Simulation summary

1. orthorhombic SnO<sub>2</sub> (Pbca), under biaxial strain of +0.5% in the (001) plane: r²SCAN (remark: without LO-TO splitting) highest phonon wavenumber at q = 0 (without LO–TO splitting) 731 cm⁻¹; vs experiment: unstrained SnO2 (P42/mnm): highest zone-centre phonon = 781 cm⁻¹ (Raman)
2. trigonal SnSiSSe<sub>3</sub> (P3m1): rVV10 (remark: without LO-TO splitting) highest phonon wavenumber at q = 0 (without LO–TO splitting) 409 cm⁻¹
3. Ca2ZnO3 (Cmc21): GGA-PBEsol (remark: without LO-TO splitting) highest phonon wavenumber at q = 0 (without LO–TO splitting) 534 cm⁻¹
4. hexagonal Al<sub>4</sub>SiC<sub>4</sub>: PET-OMAD-S (machine-learned potential) (remark: without LO-TO splitting) highest phonon wavenumber at q = 0 (without LO–TO splitting) 863 cm⁻¹